Calculated properties

compound, symmetry, functional, average volume per atom [Å³ per atom], measured
Ga₃AlPd₂Pt₂Zr₄, Imm2, r2SCAN meta-GGA, 17, -
LiTaCoAl, F-43m, PET-OMat-S (machine-learned potential), 13, -
InCuAg₄, Amm2, PET-MAD-S 1.6 (machine-learned potential), 17, -
OsMoV₂, Fm3̄m, r2SCAN meta-GGA, 14, -
Cu₃Pt₄Co, P1, r2SCAN meta-GGA, 13, -
BeCsF₃, P2₁2₁2₁, r2SCAN meta-GGA, 18, BeCsF3 (Pnma): volume 18.54 Å³/atom (diffraction)
Bi₂GaZr₃TaHf₂, Amm2, SCAN, 21, -
V₂Mg₂CaO₈, R3m, DFT (PBEsol), 12, -
Ga₂InN₂As, P3m1, DFT (PBEsol), 16, -
Al₄GaAs₂Sb₃, Cm, r2SCAN meta-GGA, 27, -
LaNi2SbN, Cmcm, r²SCAN+rVV10, 16, -
RbKCs₂As₆, Fmm2, HSE06 hybrid DFT, 38, -